Q: What does DFT (LDA) give for CaMnO3 [Pnma]?
A: The maximum magnetic moment on an individual atom is 2.11 μB, the magnetic polarization J is 0.00 T and the energy by which FM order is favored over the best competing order is -116 meV per magnetic atom.
When CaMnO3 (Pnma) is measured, the ordered moment is 2.7 μB (perovskite, for Mn, 97% of Mn as Mn4+).

Task: estimate the DFT-r2SCAN result for lanthanum manganese boride (LaMn<sub>2</sub>B<sub>6</sub>) [Immm].
Answer: maximum magnetic moment on an individual atom 2.22 μB, magnetic polarization J 0.00 T, unsigned degree of spin polarisation at E<sub>F</sub> 0.0 % and energy by which FM order is favored over the best competing order -130 meV per magnetic atom

Task: estimate the DFT-PBE result for potassium iron oxide (KFeO<sub>2</sub>) [Pna2<sub>1</sub>].
Answer: maximum magnetic moment on an individual atom 3.19 μB, magnetic polarization J 0.00 T and energy by which FM order is favored over the best competing order -654.9 meV per magnetic atom
When KFeO2 (Pbca) is measured, the ordered moment is 3.91 μB (for Fe, neutron powder diffraction).

Q: What does DFT-PBE give for lithium strontium manganese nitride (Li<sub>3</sub>SrMnN<sub>3</sub>) [R-3]?
A: The maximum magnetic moment on an individual atom is 1.43 μB, the magnetic polarization J is 0.00 T and the energy by which FM order is favored over the best competing order is -98 meV per magnetic atom.

Q: What does DFT-r2SCAN give for yttrium ruthenium oxide (Y<sub>2</sub>Ru<sub>2</sub>O<sub>7</sub>) [Fd-3m] (remark: the magnetic order is undecided)?
A: The maximum magnetic moment on an individual atom is 1.18 μB and the magnetic polarization J is 0.00 T.
Experiment gives it an ordered moment of 1.36 μB (cubic pyrochlore, for Ru, neutron powder diffraction).

Task: estimate the r2SCAN+U+rVV10 result for rubidium manganese chloride (RbMnCl<sub>4</sub>) [Amm2].
Answer: maximum magnetic moment on an individual atom 3.83 μB, magnetic polarization J 0.28 T, unsigned degree of spin polarisation at E<sub>F</sub> 100 % and energy by which FM order is favored over the best competing order 5 meV per magnetic atom

Q: What does DFT-r2SCAN give for hafnium iron silicide (HfFeSi) [P-62m]?
A: The maximum magnetic moment on an individual atom is 2.08 μB, the magnetic polarization J is 0.00 T, the unsigned degree of spin polarisation at E<sub>F</sub> is 0.0 % and the energy by which FM order is favored over the best competing order is -119 meV per magnetic atom.

Q: What does DFT-r2SCAN give for Mg16TiAl12 [I-43m] (remark: the magnetic order is undecided)?
A: The maximum magnetic moment on an individual atom is 0.80 μB, the magnetic polarization J is 0.02 T, the unsigned degree of spin polarisation at E<sub>F</sub> is 10 % and the energy by which FM order is favored over the best competing order is 6 meV per magnetic atom.

Q: What does DFT-HSE06 give for cesium potassium palladium fluoride (CsKPd<sub>2</sub>F<sub>6</sub>) [Fm-3m]?
A: The maximum magnetic moment on an individual atom is 1.38 μB and the magnetic polarization J is 0.00 T.

Task: estimate the DFT-r2SCAN result for the V-Ir-Be compound VIr<sub>2</sub>Be [Fm-3m].
Answer: maximum magnetic moment on an individual atom 0.93 μB, magnetic polarization J 0.23 T, unsigned degree of spin polarisation at E<sub>F</sub> 99 % and energy by which FM order is favored over the best competing order 11 meV per magnetic atom

Task: estimate the r2SCAN+rVV10 result for cesium sodium manganese arsenide (CsNaMn<sub>2</sub>As<sub>2</sub>) [P4/nmm].
Answer: maximum magnetic moment on an individual atom 4.00 μB, magnetic polarization J 0.00 T and energy by which FM order is favored over the best competing order -425 meV per magnetic atom

Task: estimate the DFT-r2SCAN result for the Fe-Co-Ir compound FeCoIr<sub>2</sub> [P2/m].
Answer: maximum magnetic moment on an individual atom 3.13 μB, magnetic polarization J 0.00 T, unsigned degree of spin polarisation at E<sub>F</sub> 0.0 % and energy by which FM order is favored over the best competing order -60 meV per magnetic atom